{"formula": "Ni3Au", "sg": "Pm-3m", "xc": "PET-OMat-S (machine-learned potential)", "longitudinal speed of sound in a polycrystal [km/s]": 4.737, "transverse speed of sound in a polycrystal [km/s]": 2.349, "elastic Debye temperature [K]": 337.6}
{"formula": "Al3 As2 P1", "sg": "Cm", "xc": "GFN1-xTB (tight binding)", "longitudinal speed of sound in a polycrystal [km/s]": 5.736, "transverse speed of sound in a polycrystal [km/s]": 3.068, "elastic Debye temperature [K]": 366.9}
{"formula": "F1 N1 Zr1", "sg": "F-43m", "xc": "PBEsol", "longitudinal speed of sound in a polycrystal [km/s]": 7.186, "transverse speed of sound in a polycrystal [km/s]": 3.460, "elastic Debye temperature [K]": 514.5}
{"formula": "La1 S1", "sg": "Fm-3m", "case": "in the LaSe lattice", "xc": "MACE-MPA-0 (machine-learned potential)", "longitudinal speed of sound in a polycrystal [km/s]": 4.110, "transverse speed of sound in a polycrystal [km/s]": 2.366, "elastic Debye temperature [K]": 256.4, "experiment": "unstrained La1 S1 (NaCl type, Fm-3m): Debye temperature = 276 K (calorimetric, from specific heat at helium temperatures)"}
{"formula": "Cs1 I3 Pb1", "sg": "Pm-3m", "case": "under 2 GPa", "xc": "PET-MAD-S 1.6+D3(BJ) (machine-learned potential)", "longitudinal speed of sound in a polycrystal [km/s]": 2.698, "transverse speed of sound in a polycrystal [km/s]": 1.350, "elastic Debye temperature [K]": 126.3}
{"formula": "Cr1 O6 Pb2 Re1", "sg": "Fm-3m", "xc": "SevenNet-l3i5 (machine-learned potential)", "longitudinal speed of sound in a polycrystal [km/s]": 4.463, "transverse speed of sound in a polycrystal [km/s]": 2.166, "elastic Debye temperature [K]": 310.5}
{"formula": "Li1 Mg2 Pt1", "sg": "Fm-3m", "xc": "PET-OMAD-S (machine-learned potential)", "longitudinal speed of sound in a polycrystal [km/s]": 4.269, "transverse speed of sound in a polycrystal [km/s]": 2.313, "elastic Debye temperature [K]": 304.4}
{"formula": "As2 Cd2 O7", "sg": "Fd-3m", "xc": "MACE-MPA-0 (machine-learned potential)", "longitudinal speed of sound in a polycrystal [km/s]": 6.727, "transverse speed of sound in a polycrystal [km/s]": 3.670, "elastic Debye temperature [K]": 544.4}
{"formula": "CsCl-type SrCd", "xc": "SevenNet-l3i5 (machine-learned potential)", "longitudinal speed of sound in a polycrystal [km/s]": 2.926, "transverse speed of sound in a polycrystal [km/s]": 1.714, "elastic Debye temperature [K]": 174.8}
{"formula": "Cl8 Li6 Mn1", "sg": "Fm-3m", "xc": "PET-OMat-S (machine-learned potential)", "longitudinal speed of sound in a polycrystal [km/s]": 4.638, "transverse speed of sound in a polycrystal [km/s]": 2.736, "elastic Debye temperature [K]": 341.3}
{"formula": "Al1 Ir1", "sg": "Pm-3m", "case": "in the NiAl lattice", "xc": "PET-OMAD-S (machine-learned potential)", "longitudinal speed of sound in a polycrystal [km/s]": 6.624, "transverse speed of sound in a polycrystal [km/s]": 3.508, "elastic Debye temperature [K]": 513.7}
{"formula": "In3 La1", "sg": "Pm-3m", "xc": "PET-OMat-S (machine-learned potential)", "longitudinal speed of sound in a polycrystal [km/s]": 3.340, "transverse speed of sound in a polycrystal [km/s]": 1.857, "elastic Debye temperature [K]": 203.8, "experiment": "Debye temperature = 194 K (calorimetric, specific heat at 1.5-4.2 K)"}
{"formula": "face-centered cubic Pd", "xc": "CHGNet 0.3.0 (machine-learned potential)", "longitudinal speed of sound in a polycrystal [km/s]": 4.203, "transverse speed of sound in a polycrystal [km/s]": 1.637, "elastic Debye temperature [K]": 221.8, "experiment": "longitudinal speed of sound = 4.68 km/s, transverse speed of sound = 1900 m/s (fcc), Debye temperature = 274 K (low-temperature value)"}
{"formula": "Au3 Mg1", "sg": "Pm-3m", "xc": "EAM (force field)", "longitudinal speed of sound in a polycrystal [km/s]": 3.392, "transverse speed of sound in a polycrystal [km/s]": 1.377, "elastic Debye temperature [K]": 178.4}
{"formula": "C", "sg": "R-3", "xc": "PBEsol", "longitudinal speed of sound in a polycrystal [km/s]": 17.11, "transverse speed of sound in a polycrystal [km/s]": 11.79, "elastic Debye temperature [K]": 2157, "experiment": "C (diamond, Fd-3m): longitudinal speed of sound = 18000 m/s (average value), transverse speed of sound = 12.3 km/s (derived from measured elastic constants), Debye temperature = 1860 K"}
{"formula": "Mn4 N1", "sg": "Pm-3m", "xc": "SevenNet-l3i5 (machine-learned potential)", "longitudinal speed of sound in a polycrystal [km/s]": 6.297, "transverse speed of sound in a polycrystal [km/s]": 3.441, "elastic Debye temperature [K]": 521.9}
{"formula": "cubic SrHfO3", "sg": "Pm-3m", "xc": "PET-MAD-S 1.6+D3(BJ) (machine-learned potential)", "longitudinal speed of sound in a polycrystal [km/s]": 6.452, "transverse speed of sound in a polycrystal [km/s]": 3.788, "elastic Debye temperature [K]": 520.8, "experiment": "SrHfO3 (orthorhombic perovskite, Pnma): longitudinal speed of sound = 6118 m/s (ceramic, 298 K, 91% dense, ultrasonic pulse-echo), transverse speed of sound = 3531 m/s, or 3.531 km/s (ceramic, 298 K, 91% dense, ultrasonic pulse-echo), Debye temperature = 490 K (ceramic, from elastic constants, 91% dense, ultrasonic pulse-echo)"}
{"formula": "Fe", "sg": "Fm-3m", "xc": "SevenNet-l3i5 (machine-learned potential)", "longitudinal speed of sound in a polycrystal [km/s]": 4.971, "transverse speed of sound in a polycrystal [km/s]": 2.813, "elastic Debye temperature [K]": 423.3, "experiment": "Fe (Im-3m): longitudinal speed of sound = 5.95 km/s (polycrystal, 295 K), transverse speed of sound = 3.22 km/s (soft iron); Fe (phase not stated): Debye temperature = 470 K (low temperature limit)"}
{"formula": "L12 TiNi3", "xc": "SevenNet-0 (machine-learned potential)", "longitudinal speed of sound in a polycrystal [km/s]": 5.956, "transverse speed of sound in a polycrystal [km/s]": 2.734, "elastic Debye temperature [K]": 403.6}
{"formula": "As2 Ga3 P1", "sg": "Imm2", "xc": "PBEsol", "longitudinal speed of sound in a polycrystal [km/s]": 5.243, "transverse speed of sound in a polycrystal [km/s]": 3.062, "elastic Debye temperature [K]": 362.1}
{"formula": "cubic perovskite BaMoO3", "sg": "Pm-3m", "xc": "PET-OMat-S (machine-learned potential)", "longitudinal speed of sound in a polycrystal [km/s]": 5.856, "transverse speed of sound in a polycrystal [km/s]": 2.953, "elastic Debye temperature [K]": 407.6}
{"formula": "Cs2 H6 In1 Sc1", "sg": "Fm-3m", "xc": "MACE-MPA-0 (machine-learned potential)", "longitudinal speed of sound in a polycrystal [km/s]": 3.737, "transverse speed of sound in a polycrystal [km/s]": 2.277, "elastic Debye temperature [K]": 279.6}
{"formula": "wurtzite SiGe", "sg": "P6_3mc", "xc": "r2SCAN", "longitudinal speed of sound in a polycrystal [km/s]": 6.611, "transverse speed of sound in a polycrystal [km/s]": 4.031, "elastic Debye temperature [K]": 477.5}
{"formula": "HfAs", "sg": "Fm-3m", "xc": "PET-OMAD-S (machine-learned potential)", "longitudinal speed of sound in a polycrystal [km/s]": 4.332, "transverse speed of sound in a polycrystal [km/s]": 2.220, "elastic Debye temperature [K]": 276.3}
{"formula": "Al1 Cu1 Ir1", "sg": "F-43m", "xc": "PET-OMat-S (machine-learned potential)", "longitudinal speed of sound in a polycrystal [km/s]": 4.004, "transverse speed of sound in a polycrystal [km/s]": 0.564, "elastic Debye temperature [K]": 77.37}
{"formula": "Os1 S2", "sg": "Pa-3", "case": "in the FeS2 lattice", "xc": "PBE", "longitudinal speed of sound in a polycrystal [km/s]": 7.484, "transverse speed of sound in a polycrystal [km/s]": 4.042, "elastic Debye temperature [K]": 569.0}
{"formula": "face-centered cubic Pt", "xc": "EAM (force field)", "longitudinal speed of sound in a polycrystal [km/s]": 4.111, "transverse speed of sound in a polycrystal [km/s]": 1.700, "elastic Debye temperature [K]": 231.8, "experiment": "longitudinal speed of sound = 3.96 km/s (polycrystal, 293 K), transverse speed of sound = 1.67 km/s (polycrystal, 293 K), Debye temperature = 225 K (fcc, 298 K)"}
{"formula": "antiperovskite Sc3AlC", "sg": "Pm-3m", "case": "on the lattice of Sc3GaC", "xc": "PET-OMat-S (machine-learned potential)", "longitudinal speed of sound in a polycrystal [km/s]": 8.195, "transverse speed of sound in a polycrystal [km/s]": 5.102, "elastic Debye temperature [K]": 638.4}
{"formula": "Au7 Ni1", "sg": "Fm-3m", "xc": "PET-OMat-S (machine-learned potential)", "longitudinal speed of sound in a polycrystal [km/s]": 3.037, "transverse speed of sound in a polycrystal [km/s]": 0.918, "elastic Debye temperature [K]": 120.9}
{"formula": "N2 V1 Zr1", "sg": "P-3m1", "xc": "PBEsol", "longitudinal speed of sound in a polycrystal [km/s]": 8.426, "transverse speed of sound in a polycrystal [km/s]": 4.909, "elastic Debye temperature [K]": 745.5}
{"formula": "AlIn3N4", "sg": "Pm-3m", "case": "on the lattice of ScIn3N4", "xc": "PBE", "longitudinal speed of sound in a polycrystal [km/s]": 6.040, "transverse speed of sound in a polycrystal [km/s]": 3.567, "elastic Debye temperature [K]": 504.1}
{"formula": "Hg1 In4 O8 Zn1", "sg": "F-43m", "xc": "SevenNet-0 (machine-learned potential)", "longitudinal speed of sound in a polycrystal [km/s]": 4.995, "transverse speed of sound in a polycrystal [km/s]": 2.363, "elastic Debye temperature [K]": 327.7}